DFT (PBEsol) predicts that wurtzite AlN (P63mc) has a volume of 10 Å³ per atom. In the lab, AlN (P63mc) shows a volume of 10.43 Å³/atom (diffraction).

DFT (PBEsol) predicts that AlPb₃ (Pm-3m, cubic) has a volume of 28 Å³ per atom.

Stillinger-Weber (force field) predicts that hawleyite (CdS) has a volume of 25 Å³ per atom. In experiments on CdS (F-43m), the volume is 24.81 Å³/atom (diffraction).

PET-OMAD-S (machine-learned potential) gives HfAg₂In (Fm-3m, cubic) a volume of 19 Å³ per atom.

PET-OMat-S+D3(BJ) (machine-learned potential) gives Ga₄PAsSb₂ (I-42m, tetragonal) a volume of 25 Å³ per atom.

PET-OMat-S (machine-learned potential) gives marcasite-type FeSe₂ (under uniaxial strain of -1% in the [001] direction) a volume of 17 Å³ per atom. Experiment gives unstrained FeSe2 (Pnnm) a volume of 16.51 Å³/atom (148 K, diffraction).

DFT (PBEsol) gives Y4CdHg3 (Im-3m) a volume of 25 Å³ per atom.

PET-OMAD-S (machine-learned potential) gives K₂Te (Fm-3m, cubic) a volume of 44 Å³ per atom. In experiments on K2Te (Fm-3m), the volume is 46.50 Å³/atom (diffraction).

r2SCAN meta-GGA gives Nb₃Ir (Pm-3n, cubic) a volume of 17 Å³ per atom. As measured, it has a volume of 16.92 Å³/atom (diffraction).

DFT (PBE) predicts that GaAl2N3 (P3m1) (-3% biaxial strain in the (0001) plane) has a volume of 10 Å³ per atom.

MACE-MPA-0 (machine-learned potential) gives CsCl-type VMn a volume of 12 Å³ per atom. As measured, VMn (Pm-3m) has a volume of 12.19 Å³/atom (diffraction).

DFT (PBE) gives LiH (Fm-3m) (at 5 GPa) a volume of 7 Å³ per atom. Experimentally, LiH (Fm-3m) at ambient pressure has a volume of 8.16 Å³/atom (diffraction).

PW91 gives NaCl-type SrTe (under uniaxial strain of -1% in the [001] direction) a volume of 38 Å³ per atom.

PET-OMAD-S (machine-learned potential) predicts that alpha-quartz SiO2 (P3121) has a volume of 13 Å³ per atom. Experimentally, it has a volume of 12.55 Å³/atom (diffraction).

PET-MAD-S 1.6 (machine-learned potential) predicts that 3C-SiC (pressurized to 5 GPa) has a volume of 10 Å³ per atom. Experiment gives SiC (F-43m) at ambient pressure a volume of 10.35 Å³/atom (diffraction).

PET-MAD-S 1.6 (machine-learned potential) predicts that B2AsSb (R3m) has a volume of 16 Å³ per atom.

SevenNet-l3i5 (machine-learned potential) predicts that LaCuS2 (R-3m) has a volume of 30 Å³ per atom. In experiments on LaCuS2 (P21/c), the volume is 20.70 Å³/atom (diffraction).

PET-OMat-S (machine-learned potential) predicts that ceria (CeO2) (Fm-3m) (at 10 GPa) has a volume of 13 Å³ per atom. In experiments on CeO2 (Fm-3m) at ambient pressure, the volume is 13.19 Å³/atom (295 K, diffraction).

PET-OMAD-S (machine-learned potential) predicts that In (Cmce, orthorhombic) has a volume of 28 Å³ per atom. Experiment gives In (I4/mmm) a volume of 26.02 Å³/atom (diffraction).

PET-OMAD-S (machine-learned potential) predicts that HgZnSeTe (R3m, rhombohedral) has a volume of 28 Å³ per atom.

DFT (PBE) gives γ-TiCu ((110)-plane biaxial strain: -2.4%) a volume of 14 Å³ per atom. Experimentally, unstrained TiCu (P4/nmm) has a volume of 14.22 Å³/atom (diffraction).

DFT-LDA predicts that MgZnSe₂ (R3m, rhombohedral) has a volume of 23 Å³ per atom.

DFT (PBE) predicts that NaNCO (R3m) (at 4 GPa) has a volume of 13 Å³ per atom. In experiments on NaNCO (R3m) at ambient pressure, the volume is 13.93 Å³/atom (diffraction).

DFT (PBEsol) gives RuCuTi₂ (P4/mmm, tetragonal) a volume of 14 Å³ per atom.

revTPSS predicts that TiS₂ (I4₁/amd, tetragonal) has a volume of 19 Å³ per atom. As measured, TiS2 (C2/m) has a volume of 39.12 Å³/atom (diffraction).

DFT-LDA predicts that hcp Mg (P6₃/mmc, hexagonal) (pressurized to 2 GPa) has a volume of 21 Å³ per atom. Measurements on Mg (P63/mmc) at ambient pressure find a volume of 23.24 Å³/atom (diffraction).

SevenNet-0 (machine-learned potential) predicts that zincblende GaP (F-43m, cubic) has a volume of 21 Å³ per atom. Measurements on it find a volume of 20.24 Å³/atom (diffraction).

SCAN predicts that NaCl-type SrS has a volume of 27 Å³ per atom. When SrS (Fm-3m) is measured, the volume is 27.14 Å³/atom (diffraction).

GFN1-xTB (tight binding) predicts that GeSi₇ (P-4m2, tetragonal) has a volume of 22 Å³ per atom.

DFT (PBEsol) gives bcc Li a volume of 20 Å³ per atom. Experimentally, it has a volume of 21.61 Å³/atom (293 K, diffraction).

DFT (PBEsol) predicts that ScAg₂Al (Fm-3m, cubic) has a volume of 17 Å³ per atom. Experiment gives ScAg2Al (Fm-3m) a volume of 17.68 Å³/atom (diffraction).

PET-OMAD-S (machine-learned potential) gives In₃AlSb₄ (P-43m, cubic) a volume of 33 Å³ per atom.